We ran PBE+D3(BJ) on 1T-HfSe<sub>2</sub> (remark: doubtful: the gap is so narrow that the bands may be inverted) and found that its average electron effective mass is 0.40 m_0.
We ran PBEsol on 4H-SiC (under biaxial strain of -1% in the (11-20) plane) and found that its V/N is 10.2 Å3/atom. As measured, unstrained SiC (R3m) has a volume of 10.33 Å³/atom (diffraction).